NbTa2HfC4 (No. 25) | DFT-PBEsol | volume 11.2 A^3/atom
Ni2CdBr6, atomically thin sheet, in-plane uniaxial ε = +1%, ⊥ shortest lattice translation | DFT-PBEsol | maximum local spin moment 1.341 Bohr magnetons | E_strained − E_unstrained 0.390 meV/atom | 2D uniaxial stress σ (positive in tension) 0.392 N/m
ZrHfSe4, atomically thin sheet, in-plane uniaxial ε = -2.4%, ⊥ shortest lattice translation | GLLB-SC | directionally averaged hole effective mass (harmonic mean) 0.195 mₑ
Cu6Hg3As4S12 (R3), -3% uniaxial strain along [0001] | DFT-PBEsol | unit-cell parameter a 13.75 angstrom | c-axis length 8.971 angstrom | calculated density 5.656 g cm⁻³ | mean NN distance 2.289 angstrom | minimum first-shell distance around S 2.232 angstrom | longest S bond length in the first coordination shell 2.570 angstrom [experiment: unstrained Cu6Hg3As4S12 (R3): a = 13.75, c = 9.36 Å (diffraction); unstrained Cu6Hg3As4S12 (aktashite, R3): density 5.5 g/cm³]